Calculated properties

| Formula | Space group | System | Functional | Remark | Result | experimental value |
|---|---|---|---|---|---|---|
| HoSb2O4Cl | P4/mmm | - | r²SCAN | - | largest spin moment on one atom 3.933 μB | - |
| VMg₂O₃ | Immm | - | HSE06 | - | largest spin moment on one atom 2.579 μB | - |
| NiZnO₂ | Pmmm | - | WC | - | largest spin moment on one atom 1.361 μB | - |
| Sn₃U | Pm3̄m | - | r²SCAN | not the ground state; doubtful | largest spin moment on one atom 2.463 μB; Poisson's ratio (Hill average) 0.288; longitudinal speed of sound in a polycrystal 3.244 km/s; transverse speed of sound in a polycrystal 1.772 km/s; elastic Debye temperature 199.6 K | Debye temperature = 250 K (powder, Mössbauer lattice temperature at the Sn site, using bare 119Sn mass, 119Sn Mössbauer spectroscopy) |
| CrMo₂NbN₂ | P4mm | biaxially strained by +3% in the (001) plane, cell otherwise fixed | HSE06 | doubtful | largest spin moment on one atom 3.016 μB | - |
| MnS | P6₃mc | using the MgS cell parameters | r²SCAN | - | largest spin moment on one atom 4.478 μB | unstrained MnS (wurtzite, P63mc): ordered moment = 5 μB (for Mn) |
| KMnF3 | I4/mcm | +3% uniaxial strain along [001] | r²SCAN | not the ground state | largest spin moment on one atom 4.243 μB | KMnF3 (Pnma): ordered moment = 4.8 μB (for Mn, give or take 0.2, at 10 K, by neutron diffraction, on a powder) |
| CuPd₂Fe | I4/mmm | 90° spiral spin structure | LDA | - | largest spin moment on one atom 2.968 μB; energy relative to the parallel start 80.60 meV per Fe atom | - |